With PBE+D4, we obtain for cubic CdSe in F-43m, No. 216 an average volume per atom of 29.0 Å³/atom. Experimentally, CdSe (P63mc) has a volume of 28.05 Å³/atom (diffraction). With SCAN, we obtain for PbSiGe10 in P1 an average volume per atom of 21.7 Å³/atom. With MS2, we obtain for SnSiC2 in P-4m2 an average volume per atom of 12.9 Å³/atom. With PET-MAD-S 1.6 (machine-learned potential), we obtain for Au2PbP2 in Cmcm an average volume per atom of 21.2 Å³/atom. When it is measured, the volume is 20.64 Å³/atom (diffraction). Calculations on Li2Au5 intermetallic in C2/m, No. 12 with PET-MAD-S 1.6 (machine-learned potential) yield an average volume per atom of 16.5 Å³/atom. With DFT-PBE, we obtain for CaGa2 intermetallic in P6_3/mmc, No. 194 an average volume per atom of 21.6 Å³/atom. With PET-MAD-S 1.6 (machine-learned potential), we obtain for B1 CdS an average volume per atom of 20.2 Å³/atom. When CdS (F-43m) is measured, the volume is 24.81 Å³/atom (diffraction). Calculations on ordered Ge0.5Si0.5O2 in P-42_1m, No. 113 with DFT-PBEsol yield an average volume per atom of 8.7 Å³/atom. Calculations on Hf2GeN2O3 in Cmc2_1, No. 36 with r2SCAN+rVV10 yield an average volume per atom of 13.1 Å³/atom. Calculations on InS (indium sulfide) in P6_3/mmc, No. 194 with PBE+D3(BJ) yield an average volume per atom of 26.4 Å³/atom. As measured, InS (Pnnm) has a volume of 23.29 Å³/atom (diffraction). Calculations on Sn2GeSiO8 in I-4, No. 82 with DFT-PBE yield an average volume per atom of 10.8 Å³/atom. Calculations on NaAg2Al3O6 (sodium silver aluminum oxide) in C2/m, No. 12 with r2SCAN+D4 yield an average volume per atom of 10.1 Å³/atom. Calculations on W2MoS6 (tungsten molybdenum sulfide) in Cm, No. 8 with SevenNet-l3i5+D3(BJ) (machine-learned potential) yield an average volume per atom of 17.3 Å³/atom. With r2SCAN+D3(BJ), we obtain for Th2SiGeO8 in I-4m2, No. 119 an average volume per atom of 13.9 Å³/atom. With SevenNet-0+D3(BJ) (machine-learned potential), we obtain for ordered Ta1.5Nb0.5O5 in Pm, No. 6 (remark: doubtful: it relaxed to a cell whose proportions differ from the given one's by over 8%) an average volume per atom of 16.7 Å³/atom. Calculations on Ti2Al3Si (titanium aluminum silicide) in Pm, No. 6 with DFT (r2SCAN) yield an average volume per atom of 15.4 Å³/atom. With BLYP, we obtain for CaMgCuS3 (calcium magnesium copper sulfide) in P-62m, No. 189 an average volume per atom of 22.4 Å³/atom. With PET-OMAD-S (machine-learned potential), we obtain for La3In4Ga intermetallic in I4/mcm, No. 140 an average volume per atom of 27.4 Å³/atom. Calculations on Tl3AsSe3 in R3m with LAK yield an average volume per atom of 33.2 Å³/atom. Experiment gives it a volume of 28.50 Å³/atom (diffraction). With EAM (force field), we obtain for Fe3Pt6NiAg2 intermetallic in C2/m, No. 12 an average volume per atom of 13.7 Å³/atom. With SevenNet-0 (machine-learned potential), we obtain for GdInO3 (gadolinium indium oxide) in C2/m, No. 12 an average volume per atom of 14.9 Å³/atom. When GdInO3 (P63cm) is measured, the volume is 14.27 Å³/atom (273 K, diffraction). With rigid-ion Morse (force field), we obtain for Sc2Ti2O7 (scandium titanium oxide) in C2/m, No. 12 an average volume per atom of 13.2 Å³/atom. With PBE+D3(BJ), we obtain for SnCuO2 in P4mm an average volume per atom of 15.3 Å³/atom. Calculations on B2SbAs in P-4m2, No. 115 with AM05 yield an average volume per atom of 15.7 Å³/atom.